We ran optB88-vdW+U on MgGe2TiO5 (space group P3m1) and found that its calculated band gap is 0.6 eV.
We ran r²SCAN on Ti3MoAl8 (space group Imm2) (biaxial ε∥ = +1.5%, (001) plane) and found that its calculated band gap is 0.0 eV.
We ran BLYP on Sb4Al2N3As3 (space group P3m1) and found that its calculated band gap is 0.0 eV.
When Rb4ZrPtBr12 (space group P-3m1) is calculated with optB86b-vdW, the calculated band gap is 1.4 eV.
When ScInN2 (space group R-3m) is calculated with r²SCAN, the calculated band gap is 2.3 eV.
We ran HSE on Sn3Ge4SeTe6 (space group Cm) and found that its calculated band gap is 0.6 eV.
We ran rev-vdW-DF2 on tetrabromogermane (space group P21/c) (3 GPa) and found that its calculated band gap is 2.5 eV.
When bismuth selenide iodide (space group Pnma) is calculated with PBE+D3(BJ), the calculated band gap is 1.5 eV. Experimentally, it has a band gap of 1.31 eV (single crystal, optical measurement).
We ran HSE06+SOC on wurtzite InN (space group P63mc) and found that its calculated band gap is 0.7 eV. In experiments on it, the band gap is 0.7 eV (photoluminescence).
We ran r²SCAN on Ga3AlN3P (space group P3m1) and found that its calculated band gap is 0.0 eV.
We ran PBE0@PBE on ZrSi5N8 (space group I-4) and found that its calculated band gap is 5.3 eV.
We ran LDA on SbBN2 (space group C2/m) (remark: doubtful: the gap is so narrow that the bands may be crossed or inverted) and found that its calculated band gap is 0.1 eV.